First-principles data

DFT-PBEsol predicts that LaNi3Rh2 [Cmmm] has a volume per atom of 14.9 Å³/atom. DFT-PBEsol predicts that rock-salt CaTe [Fm-3m] (+1.5% biaxial strain in the (110) plane) has a volume per atom of 31.8 Å³/atom. Measurements on unstrained CaTe (Fm-3m) find a volume of 31.93 Å³/atom (diffraction). mBEEF gives BaI2 [P-62m] a volume per atom of 44.5 Å³/atom. Experimentally, BaI2 (Pnma) has a volume of 42.18 Å³/atom (diffraction). HSEsol predicts that Sc2PdZn [P4/mmm, no. 123] has a volume per atom of 17.8 Å³/atom. HISS predicts that Cu3Au-type TaIr3 (at 6 GPa) has a volume per atom of 14.3 Å³/atom. When TaIr3 (Pm-3m) at ambient pressure is measured, the volume is 14.70 Å³/atom (diffraction). DFT-r2SCAN gives Ti4Nb7Mo [I4/mmm, no. 139] a volume per atom of 17.4 Å³/atom. PBE0 gives Ba2CrSbO6 [Fm-3m, no. 225] a volume per atom of 13.0 Å³/atom. GFN1-xTB (tight binding) gives InGaN2 [P3m1, no. 156] (at 3 GPa) a volume per atom of 14.5 Å³/atom. DFT-PBEsol predicts that BN [F-43m, no. 216] (-1% uniaxial strain along [001]) has a volume per atom of 5.8 Å³/atom. Experiment gives unstrained BN (F-43m) a volume of 5.91 Å³/atom (diffraction). AM05 gives BaAu3Si [I4mm, no. 107] a volume per atom of 22.0 Å³/atom. r2SCAN+SOC predicts that K2AgYI6 [R3, no. 146] has a volume per atom of 41.6 Å³/atom. EAM (force field) gives Ta3ZrW2 [P4/mmm, no. 123] (+2% uniaxial strain along [001]) a volume per atom of 17.8 Å³/atom.